First-principles data

InAl (C2/m) by DFT-HSE06 (remark: doubtful: it relaxed to a cell whose proportions differ from the given one's by over 8%) -> volume 21.8 Å³ per atom
nickel monoboride (NiB) (I41/amd, #141) by r²SCAN-L -> volume 8.0 Å³ per atom; vs experiment: NiB (Cmcm): volume 8.02 Å³/atom (diffraction)